RPBE run on InGa2AlO6 (space group Cm), at 3 GPa finished: mean atomic volume = 11.6 Å3/atom
rev-vdW-DF2 run on CdCl2-type CoCl2 finished: mean atomic volume = 19.9 Å3/atom; vs experimental value: volume 21.09 Å³/atom (diffraction)
DFT-PBEsol run on cubic Fe3C4 (space group #227) finished: mean atomic volume = 9.2 Å3/atom
optB86b-vdW run on beta-LiAl (space group Fd-3m) finished: DOS within ~0.2 eV of E_F = 0.181 states/eV per atom, average v_F = 5.340 10⁵ m/s